First-principles data

PBE0@PBE predicts that a sheet of SnPtS3Se has a theoretical direct band gap of 3.148 eV. DFT (PBEsol) gives an atomically thin sheet of ordered MoS0.5Se1.5 a lowest optical phonon frequency at Γ (imaginary shown as negative) of 115.9 cm⁻¹. DFT (PBEsol) gives Ga2InSb2As (P3m1) a mean atomic volume of 28.5 Å³ per atom. BLYP predicts that PtPd2Fe (Fmmm) (in the ferromagnetic phase) has an electronic DOS in a window of about ±0.4 eV centered on the Fermi energy of 0.901 states/eV per atom, a spin polarization around the Fermi energy of -28.44 % and a largest local magnetic moment (spin contribution) of 3.200 μB. PBE0@PBE gives SnWO5 (Pm) (+1.5% biaxial strain in the (010) plane) a theoretical direct band gap of 3.936 eV. DFT (PBE) predicts that K6Si2O7 (P2_1/c) has a mean atomic volume of 17.8 Å³ per atom. In experiments on it, the volume is 17.05 Å³/atom (diffraction). PET-OMAD-S (machine-learned potential) gives Cd4Sb2Se (P-6m2) a mean atomic volume of 33.1 Å³ per atom. r2SCAN meta-GGA gives Cr3Ge (Cmmm) an electronic DOS in a window of about ±0.2 eV centered on the Fermi energy of 0.781 states/eV per atom and a ⟨vF⟩ of 3.415 10⁵ m/s.